Calculated properties

[HSEsol] rhombohedral perovskite CsGeI3: formation energy = -0.90 eV per atom
[PBEsol, at 300 K with vibrations, on the crystal relaxed again in that] huanzalaite (MgWO4): volume = 11.1 Å³ per atom; vs experiment: volume = 11.00 Å³/atom (diffraction)
[B3LYP, Reuss's bound, as under hydrostatic pressure] K2Ca(CO3)2 [R-3m]: bulk modulus = 39 GPa; vs experiment: bulk modulus = 46.9 GPa (single crystal, 295 K, single-crystal and powder synchrotron XRD in a diamond anvil cell)
[optB86b-vdW] B1 RbF: calculated band gap = 5.69 eV; vs experiment: band gap = 10.3 eV